DFT results

rock salt ClNa (space group Fm-3m, #225) by DFT-PBE => volume 23.0 Å³ per atom; vs experiment: volume = 22.19 Å³/atom (diffraction)
xenotime YPO4 (space group I41/amd) by DFT (LDA) => volume 11.5 Å³ per atom; vs experiment: volume = 11.94 Å³/atom (diffraction)
ordered Ta0.5Nb0.5Sb (space group Imm2, #44) by PET-OMat-S+D3(BJ) (machine-learned potential) => volume 20.8 Å³ per atom
MoSi6W2 (space group C222, #21) by PW91 => volume 13.7 Å³ per atom
Ag2AlGaTe4 (space group I-4) by DFT-r2SCAN => volume 30.7 Å³ per atom
ordered ZnS0.5Se0.25Te0.25 (space group Cm, #8) by Stillinger-Weber (force field) => volume 22.9 Å³ per atom
ClHKNa (space group I-4m2, #119) by DFT-PBE => volume 24.7 Å³ per atom
ordered TaGe0.5Si1.5 (space group Amm2, #38) by DFT-PBEsol => volume 14.8 Å³ per atom
Cd8S7SeTe4Zn4 (space group P1, #1) by PET-MAD-S 1.6 (machine-learned potential) => volume 26.5 Å³ per atom
AsPSe3Y4 (space group P-6m2, #187) by DFT-PBEsol => volume 26.4 Å³ per atom
CoMgO2 (space group Pmn21, #31) by rigid-ion Morse (force field) (remark: not the ground state) => volume 12.0 Å³ per atom
Sc3CuS3Se2 (space group P-62m) by DFT-PBE => volume 29.7 Å³ per atom
ordered In0.5Ga0.25Al0.25As (space group Pmm2, #25) by PET-OMat-S (machine-learned potential) => volume 26.5 Å³ per atom
BiSb2ScSe3Te3 (space group Pm, #6) by SevenNet-0 (machine-learned potential) => volume 32.0 Å³ per atom
ordered Sr0.5Ca0.5TiO3 (space group I-42m, #121) by PET-MAD-S 1.6 (machine-learned potential) => volume 11.5 Å³ per atom
ordered MgSn0.25Si0.75N2 (space group P3m1, #156) by MACE-MPA-0 (machine-learned potential) => volume 12.0 Å³ per atom
CuPt-ordered In0.5Ga0.5Sb (space group R3m, #160) by DFT-PBE => volume 33.3 Å³ per atom
ordered In0.5Ga0.5As0.75Sb0.25 (space group Cm, #8) by SevenNet-l3i5 (machine-learned potential) => volume 28.3 Å³ per atom
Nb4AsP3 (space group C2) by DFT-PBE => volume 16.4 Å³ per atom
Mg2O3Zn (space group P-3m1, #164) by DFT (LDA) => volume 9.2 Å³ per atom
Rb2ClBr (space group P4/mmm) by PBE+D3 => volume 41.2 Å³ per atom
CdCl2 (space group P-3m1, #164) by PBE+D3(BJ) => volume 25.0 Å³ per atom; vs experiment: CdCl2 (R-3m): volume = 24.94 Å³/atom (diffraction)
ordered Mg0.25Zn0.75O (space group Amm2, #38) by PW91 => volume 12.9 Å³ per atom
stishovite (SiO2) (space group P42/mnm) by MACE-MPA-0 (machine-learned potential) => volume 8.1 Å³ per atom; vs experiment: volume = 7.77 Å³/atom (diffraction)
body-centered cubic Nb by DFT-PBE => volume 18.2 Å³ per atom; vs experiment: volume = 18.56 Å³/atom (diffraction)
Co2Fe (space group P-6m2, #187) by EAM (force field) => volume 11.2 Å³ per atom
C3MoW2 (space group Cm, #8) by DFT-r2SCAN => volume 10.4 Å³ per atom
Cs2SnI6 (space group Fm-3m) by DFT (LDA) => volume 40.7 Å³ per atom; vs experiment: volume = 43.67 Å³/atom (293 K, diffraction)
CHf4N (space group Cmmm, #65) by DFT-PBEsol => volume 15.5 Å³ per atom
GeLaNi2Si (space group Fmm2, #42) by DFT-PBEsol => volume 16.4 Å³ per atom
CdS6Zn5 (space group P31m, #157) by DFT-PBE => volume 21.1 Å³ per atom
A-type O3Sc2 by SevenNet-0 (machine-learned potential) => volume 11.3 Å³ per atom; vs experiment: O3Sc2 (Ia-3): volume = 11.80 Å³/atom (diffraction)